DFT results

## HfVS4 [P-3m1], -1.2% biaxial strain in the (0001) plane
rev-vdW-DF2 results
volume per atom: 19.2 Å³/atom

## CdLi2O7Ta2 [No. 139]
MACE-MPA-0 (machine-learned potential) results
remark: without LO-TO splitting
top zone-centre optical mode: 762 cm^-1

## InGa7Se4S4 [Cm]
PET-OMAD-S+D3(BJ) (machine-learned potential) results
shear modulus (VRH average): 21.95 GPa
isotropic Young's modulus in the Voigt–Reuss–Hill (VRH) scheme: 55.44 GPa

## CuAu-type In0.5Ga0.5As, -1.5% isotropic strain within the (001) plane
DFT (PBE) results
length of lattice vector a: 4.156 Å
unit cell dimension c: 6.072 Å
mass density: 5.295 g/cm^3
average nearest-neighbor distance ⟨dNN⟩: 2.543 Å
shortest In nearest-neighbour distance: 2.639 Å
longest center-to-vertex distance in the In coordination polyhedron: 2.639 Å

## Hg2S3Si2Te3 [No. 12]
DFT (LDA) results
remark: doubtful
density of states N(E) averaged over approximately EF ± 0.2 eV: 0.350 states/eV per atom

## ordered Ge0.5Si2.5N4 [No. 6], under uniaxial strain of +3% in the [010] direction
GFN1-xTB (tight binding) results
remark: without LO-TO splitting
top zone-centre optical mode: 848 cm^-1

## ordered Ga0.875Al0.125As [No. 6]
DFT (PBEsol) results
volume per atom: 22.7 Å³/atom

## Cs2Se [No. 194]
DFT (PBE) results
volume per atom: 43.6 Å³/atom

## Ge3PbSe4 [No. 8], -2% isotropic strain within the (010) plane
DFT (PBEsol) results
remark: doubtful: the gap is so narrow that the bands may be crossed or inverted
calculated minimum vertical band gap: 0.067 eV

## hcp Sc
PET-MAD-S 1.6 (machine-learned potential) results
lowest zone-centre optic mode frequency (negative when imaginary): 145.4 cm^-1

## GaS, sheet
PBE+D3(BJ) results
calculated minimum vertical band gap: 2.712 eV

## Co2Fe3O5 [No. 166]
DFT (PBEsol) results
density of states N(E) averaged over approximately EF ± 0.2 eV: 0.861 states/eV per atom
largest local magnetic moment (spin contribution): 3.488 Bohr magnetons

## zinc blende SZn
HSE06@PBE results
calculated Eg: 3.15 eV
lab value: band gap = 3.54 eV (β, 300 K)

## Ga13Nb5 [No. 65], under uniaxial strain of -2% in the [001] direction
PET-OMAD-S (machine-learned potential) results
volume per atom: 15.6 Å³/atom
lab value: unstrained Ga13Nb5 (Cmmm): volume = 15.99 Å³/atom (diffraction)

## rhombohedral Al4C3 [R-3m], +2.4% uniaxial strain along [1-100]
MACE-MPA-0 (machine-learned potential) results
E_strain: 4.280 meV atom⁻¹
tension-positive uniaxial stress: 4.963 GPa

## ordered Mg0.5Hg0.5Cl2 [No. 115], at 1 GPa
PBE+D3(BJ) results
length of lattice vector a: 4.293 Å
unit cell dimension c: 7.813 Å
mass density: 4.228 g/cm^3
average nearest-neighbor distance ⟨dNN⟩: 2.461 Å
shortest Mg nearest-neighbour distance: 2.393 Å
longest center-to-vertex distance in the Mg coordination polyhedron: 2.393 Å